{"compound": "Pd2Co3Pt2Ni", "space_group": "I-4m2", "method": "r²SCAN", "volume [Å³/atom]": 13.2}
{"compound": "Pt2Ni3Al5", "space_group": "P2/m", "system": "uniaxially strained by -1.2% along [001]", "method": "GGA-PBEsol", "volume [Å³/atom]": 12.8}
{"compound": "LuScNb2Si2", "space_group": "Ima2", "method": "SevenNet-0 (machine-learned potential)", "remark": "doubtful: it relaxed to a cell whose proportions differ from the given one's by over 8%", "volume [Å³/atom]": 19.2}
{"compound": "Mo2IrGe2", "space_group": "P4/mbm", "method": "MACE-MPA-0 (machine-learned potential)", "volume [Å³/atom]": 15.2}
{"compound": "C18H10Br2N2O4", "space_group": "P21/c", "system": "under 1 GPa", "method": "r²SCAN+rVV10", "volume [Å³/atom]": 10.3, "observed": "C18H10Br2N2O4 (P21/c) at ambient pressure: volume 11.16 Å³/atom (300 K, diffraction)"}
{"compound": "Pb2Zn2SnSe5", "space_group": "R3m", "method": "GGA-PBEsol", "volume [Å³/atom]": 23.7}
{"compound": "Mg4NiPdGe2", "space_group": "P-6m2", "method": "r²SCAN", "volume [Å³/atom]": 17.0}
{"compound": "IrSF", "space_group": "P3m1", "method": "SCAN+rVV10", "volume [Å³/atom]": 15.1}
{"compound": "ZnNiPd6", "space_group": "P4/mmm", "method": "GGA-PBEsol", "volume [Å³/atom]": 13.9}
{"compound": "TiTaFeRh", "space_group": "F-43m", "method": "r²SCAN+rVV10", "volume [Å³/atom]": 14.6}
{"compound": "ordered Hf0.5Zr0.5SiAs", "space_group": "P4mm", "method": "OFR2", "volume [Å³/atom]": 17.7}
{"compound": "Sr3HfTiMnO9", "space_group": "P3m1", "method": "r²SCAN", "volume [Å³/atom]": 12.2}
{"compound": "ordered NiZr0.5Ti0.5", "space_group": "C2/m", "method": "GGA-PBEsol", "volume [Å³/atom]": 14.8}
{"compound": "GeCl4", "space_group": "I-42m", "system": "at 6 GPa", "method": "r²SCAN+D3(BJ)", "volume [Å³/atom]": 21.6, "observed": "GeCl4 (P21/c) at ambient pressure: volume 29.76 Å³/atom (193 K, diffraction)"}
{"compound": "ordered In0.8Ga0.2P0.6As0.4", "space_group": "Imm2", "method": "r²SCAN", "volume [Å³/atom]": 25.6}
{"compound": "CaTl2As2", "space_group": "P63/mmc", "method": "DFT-LDA", "volume [Å³/atom]": 26.8}